As measured, FeMnAs (P4/nmm) has a volume of 14.00 Å³/atom (diffraction). At the DFT (r2SCAN) level, FeMnAs (space group #62) shows a volume of 15 Å³ per atom.
According to r2SCAN+rVV10, VTa5Se3 (space group #59) (treated as non-magnetic) has a volume of 18 Å³ per atom.
According to r2SCAN+rVV10, AgKF2 (space group #123) has a volume of 17 Å³ per atom.
Measurements on ScKRb2F6 (Fm-3m) find a volume of 18.34 Å³/atom (300 K, diffraction). At the DFT (r2SCAN) level, elpasolite ScKRb2F6 shows a volume of 18 Å³ per atom.
According to DFT (r2SCAN), VBN2 (space group #160) has a volume of 7 Å³ per atom.
At the r2SCAN+U level, MoCaCsF5 (space group #47) shows a volume of 22 Å³ per atom.
According to hybrid DFT (HSE06), YO(OH) (space group Pmn21) has a volume of 12 Å³ per atom.
At the r2SCAN+rVV10 level, Ca2Ba2As2Te (space group #166) shows a volume of 36 Å³ per atom.
According to r2SCAN+rVV10, Sr(OH)F (space group P63mc) has a volume of 13 Å³ per atom.
At the DFT (r2SCAN) level, TaRuK2O6 (space group #225) shows a volume of 12 Å³ per atom.
At the r2SCAN+rVV10 level, GaCuSiSe4 (space group #82) shows a volume of 23 Å³ per atom.
Experiment gives ThGe (Fm-3m) a volume of 27.63 Å³/atom (diffraction). According to DFT (r2SCAN), rock-salt ThGe has a volume of 28 Å³ per atom.